Computed values

KInSn2 (space group P212121, #19) / hybrid DFT (HSE06) / calculated bandgap: 0.67 eV
mohite (dicopper tin trisulfide) / DFT (PBE) / heat of formation: -0.34 eV per atom [observed: formation enthalpy = -264 kJ/mol (from its formation enthalpy from sulphides)]
CuCoF6 (space group P312, #149) / hybrid DFT (HSE06) / calculated bandgap: 3.19 eV
Pb3Te2Br2 (space group R-3m) / optB86b-vdW / atomic volume: 34.7 Å³ per atom
Cu2InGaSe4 (space group I-4, #82) / r²SCAN+rVV10 / net magnetic moment μ: 0.00 μB per atom
low-temperature 4H-strontium manganite / DFT (PBEsol) / heat of formation: -2.39 eV per atom
NaMnP (space group P4/nmm, #129) / DFT (r2SCAN) / D_calc: 3.09 g/cm3 / cohesive energy (E_coh): 3.19 eV per atom [observed: density = 3.13 g/cm³ (Cu2Sb type, measured density)]
Li4Rh9Zn3Ga2 (space group P-3m1) / DFT (r2SCAN) / D_calc: 9.24 g/cm3 / formation energy ΔE_cp relative to the most competing phases: 46 meV/atom / cohesive energy (E_coh): 4.01 eV per atom / DOS at the Fermi level: 0.75 per eV per atom
Cs2Ni2As2O3(AsO4)2 (space group P1) / r²SCAN+U / largest atomic magnetic moment: 1.71 Bohr magnetons / J_s: 0.00 T / energy gain of the FM state over the most stable alternative spin configuration: -3 meV per magnetic atom
HB2O2 (space group I-42d, #122) / DFT (PBE) / calculated min. direct gap: 5.21 eV
BiRhS (space group P213) / r²SCAN+D4 / net magnetic moment μ: 0.00 μB per atom
Lu3InO6 (space group C2/m, #12) / hybrid DFT (HSE06) / calculated min. direct gap: 4.54 eV / D_calc: 9.54 g/cm3
NaLi4TaO5 (space group C2/m) / DFT (r2SCAN) / bulk modulus K: 96 GPa
Y2Ni15Ag2 (space group R-3m) / DFT (r2SCAN) / net magnetic moment μ: 0.36 μB per atom
BiB2O3F3 (space group Cm) / r²SCAN with spin-orbit coupling / valence-band-edge spin splitting calculated with r²SCAN: 22 meV / CB-edge spin splitting Δ_c from r2SCAN: 186 meV / ΔE_valley (VBM, r2SCAN): 22 meV
BaYTa2N5 (space group P4/mmm) / DFT (r2SCAN) / G: 96 GPa / Young's modulus of elasticity: 248 GPa
Ca2Ni6Cu (space group R-3m) / DFT (PBE) / D_calc: 6.31 g/cm3 / formation energy ΔE_cp relative to the most competing phases: -1 meV/atom / cohesive energy (E_coh): 4.14 eV per atom / DOS at the Fermi level: 0.86 per eV per atom
NaLiSiF6 (space group P-31c, #163) / DFT (r2SCAN) / heat of formation: -3.37 eV per atom
Hf2NbRe3 (space group Amm2, #38) / DFT (r2SCAN) / atomic volume: 17.8 Å³ per atom
NaAlSiO4 (space group P213) / DFT (r2SCAN) / net magnetic moment μ: 0.00 μB per atom
AuBe2N (space group P-3m1) / DFT (r2SCAN) / atomic volume: 10.5 Å³ per atom
magnesium bromide (space group P-3m1, #164) / r²SCAN+rVV10 / exfoliation energy normalised by in-plane area: 11.5 meV Å⁻²
K3LaBi2 (space group P21/m, #11) / r²SCAN+rVV10 / D_calc: 4.76 g/cm3 / cohesive energy (E_coh): 2.67 eV per atom
NaCu6O8 (space group Fm-3m, #225) / DFT (r2SCAN) / heat of formation: -0.75 eV per atom